[SOGGA11] VMo7 (#123): D(E) averaged from about 0.2 eV below to about 0.2 eV above EF = 0.597 states/eV per atom
[DFT-r2SCAN] Bi4Te4SeS (#10) (remark: doubtful: it includes the strain energy of another functional's geometry): formation energy per atom = -0.33 eV atom⁻¹
[DFT-HSE06] CaBeGe (F-43m) (remark: doubtful: it includes the strain energy of another functional's geometry): formation energy per atom = -0.05 eV atom⁻¹
[CHGNet 0.3.0 (machine-learned potential)] Ga3AlN4 (#121), -4.5% strain along [001], no Poisson relaxation (remark: without LO-TO splitting): highest Γ-point phonon frequency = 648 cm-1
[PET-OMat-S (machine-learned potential)] BaSrH3Cl (C2/m): formation energy per atom = -1.10 eV atom⁻¹
[MACE-MPA-0 (machine-learned potential)] ReAlB4 (P6/mmm) (remark: without LO-TO splitting): highest Γ-point phonon frequency = 873 cm-1
[DFT-PBEsol] MgScTi (#129): bulk modulus B = 61 GPa
[r2SCAN+rVV10] CdCrF6 (#148): mean atomic volume = 12.7 A^3/atom; vs lab value: volume = 13.42 Å³/atom (diffraction)
[GAM] CaMgScAg3 (#139): D(E) averaged from about 0.4 eV below to about 0.4 eV above EF = 0.744 states/eV per atom, mixing energy relative to Ca2ScAg3 and Mg2ScAg3 in the P4/mmm structure = 7.443 meV atom⁻¹
[DFT-r2SCAN] strontium silicofluoride (SrSiF6) (#225), lattice fixed to that of SrTiF6 (remark: without LO-TO splitting): highest Γ-point phonon frequency = 659 cm-1
[SevenNet-0 (machine-learned potential)] AlBiO3 (C2/m), +1% biaxial strain in the (001) plane: lowest zone-center optical phonon frequency (negative if imaginary) = 64.25 cm-1
[PBEsol+D3] BaSeI (#71) (remark: doubtful): conduction-band effective mass = 0.93 mₑ